BiScSb2Se2Te4, nanosheet; PBE (remark: doubtful); electron affinity: 4.57 eV
MnGa, (101) slab, about 9 Å thick ({111} on the underlying cubic axes); PBEsol; magnetic moment: 1.41 μB per atom
NiCuAl2 [P4/mmm, no. 123]; PET-OMat-S (machine-learned potential); volume: 12.6 Å³ per atom
In4Se3 [Pnnm]; LDA; formation energy: -0.40 eV per atom
rock-salt BaSe [Fm-3m], (110) surface, 14.1 Å film; PBE; ionization energy: 3.90 eV; vs measured: BaSe (cubic, Fm-3m): ionisation energy 4.7 eV (298 K, photoelectric threshold)
ordered W0.5Mo0.5 (1 0 0) [Cmmm, no. 65], 7.9 Å film; PBE; mean distance to the nearest neighbour: 2.663 Å; distance between the film's outermost nuclei: 6.076 Å; shortest distance between two atoms: 2.628 Å
Hf2CN [P-1, no. 2], Cl(C) center, 1 in 8; PBE; substitution energy: 2.70 eV
Cd2Mg5Zn3Te10 [Pm, no. 6]; LDA (remark: doubtful: it includes the strain energy of another functional's geometry); energy of mixing from CdZn4Te5 and CdMg4Te5 in the R3m structure: 11.65 meV/atom
ScBSO2 [Cc, no. 9]; MACE-MPA-0 (machine-learned potential); bulk modulus: 116 GPa
TiSe2, Bi(Ti) center in a sheet, 25% Bi; r2SCAN+rVV10; work function: 5.84 eV
Al2PAs [P1]; r2SCAN; lattice constant a: 3.941 Å; lattice constant b: 6.823 Å; lattice constant c: 6.827 Å; density: 3.068 g/cm³; mean distance to the nearest neighbour: 2.392 Å; mean distance from Al to its 4 nearest neighbours: 2.414 Å
Tl2SnCl6 [Fm-3m, no. 225]; PBE; volume: 30.1 Å³ per atom; vs measured: volume 27.53 Å³/atom (diffraction)
KNaSe [F-43m, no. 216], As(Se) center, 1 in 8; r2SCAN; lattice constant a: 7.322 Å; mean distance from the doped site to its 8 nearest neighbours: 3.213 Å; change in volume per atom: 1.125 %
tetragonal BaTiO3; PET-OMat-S (machine-learned potential); volume: 13.5 Å³ per atom; vs measured: volume 12.86 Å³/atom (diffraction)
CoAu3Cu2Sn6 [P-3m1, no. 164]; vdW-DF-cx (remark: doubtful: it includes the strain energy of another functional's geometry); formation energy: -0.02 eV per atom
WMoSSe3 [P3m1, no. 156], neutral Se(W) center, under -2% of biaxial strain in the (0001) plane, 24-atom cell; PBEsol; net spin moment of the cell: 0.000 μB; largest spin moment on one atom: 0.000 μB